First-principles data

* TaNbN2 (Pmm2): WC density of states within about 0.2 eV of the Fermi level 0.067 states/eV per atom
* SrSnHfZrO6 (R3m): MACE-MPA-0 (machine-learned potential) (remark: without LO-TO splitting) highest zone-center phonon frequency 781 cm-1
* Cu3AgO2 (R-3m, #166): AM05 lowest optical phonon at the zone centre (negative if imaginary) 84.18 cm⁻¹
* GeSi3O8 (C2), -2.4% biaxial strain in the (100) plane: PBEsol+D3 calculated band gap 4.8 eV
* cubic perovskite GeTiO3: DFT (PBE) (remark: without LO-TO splitting) highest zone-center phonon frequency 546 cm-1
* Ga4P2AsSb (I-4, #82): DFT (PBEsol) lattice constant a 5.663 Å, lattice constant c 11.27 Å, density 4.938 g/cm³, mean distance to the nearest neighbour 2.406 Å, shortest distance from As to its first shell of neighbours 2.471 Å, longest distance from As to its first shell of neighbours 2.471 Å
* GaAlLa2O6 (R-3, #148), at p = 10 GPa: DFT (PBE) change in volume -5.090 %
* wurtzite Si0.5Ge0.5: PET-OMAD-S (machine-learned potential) energy relative to the Cc structure 5.14 meV/atom
* AlInO3 (R3c, #161), +1% isotropic strain within the (10-10) plane: GW (G₀W₀@PBEsol) calculated smallest direct gap 3.766 eV
* Ti2Nb3CrN6 (P3m1), +1% uniaxial strain along [11-20]: DFT (PBEsol) volume 10 Å³/atom
* CoMnTe2 (Pmma, #51): AM05 net magnetic moment 0.6 μB/atom
* ordered In0.25Ga0.75N (P3m1, #156), under uniaxial strain of -2% in the [0001] direction: GFN1-xTB (tight binding) volume 14 Å³/atom
* Al2Ga2PSb3 (Pm, #6), +0.75% isotropic strain within the (001) plane: DFT (PBEsol) energy relative to the unstrained cell 1.039 meV/atom, mean in-plane stress, positive in tension 0.880 GPa
* Mo2NbSi6 (C2/m, #12): PET-MAD-S 1.6 (machine-learned potential) shear modulus (Hill average) 156.7 GPa, Young's modulus (Hill average) 361.0 GPa
* NiCo4Fe5 (P4/mmm, #123), +0.5% isotropic strain within the (001) plane: DFT (PBEsol) density of states within about 0.2 eV of the Fermi level 0.938 states/eV per atom, spin polarisation near the Fermi level -70.11 %, largest spin moment on one atom 2.719 μB, energy relative to the unstrained cell 0.288 meV/atom, mean in-plane stress, positive in tension 1.078 GPa
* lonsdaleite Si: DFT (PBEsol) volume 20 Å³/atom; vs expt.: Si (Fd-3m): volume = 20.02 Å³/atom (300 K, diffraction)
* SbTaN2O (Fmmm, #69): SCAN hole mass (harmonic mean over directions) 0.130 m_e
* GeSi4 (R3m): DFT (PBEsol) hole mass (harmonic mean over directions) 0.189 m_e
* Sn6S3Se2Te (P2/m, #10): PET-OMat-S (machine-learned potential) volume 27 Å³/atom
* AlN: AM05 shear modulus (Hill average) 119.7 GPa, Young's modulus (Hill average) 299.7 GPa, elastic constant C11 380.2 GPa, elastic constant C12 136.5 GPa, elastic constant C13 107.2 GPa; vs expt.: shear modulus = 130 GPa, Young's modulus = 340 GPa (ceramic, 98% AlN), C11 = 410 GPa, C12 = 149 GPa, C13 = 99 GPa (wurtzite, 298 K)
* LaSbAl2O6 (I-42m, #121): DFT (PBEsol) formation energy -2.8 eV/atom
* MoPdTe4 (P2/m, #10), at the lattice parameters of PtMoTe4: optB88-vdW density of states within about 0.2 eV of the Fermi level 0.762 states/eV per atom
* MnCl2 (P-3m1, #164): PBE+D2 (remark: not the ground state) net magnetic moment 1.7 μB/atom
* rocksalt PbSe: DFT (PBEsol) volume 28 Å³/atom; vs expt.: volume = 28.45 Å³/atom (120 K, diffraction)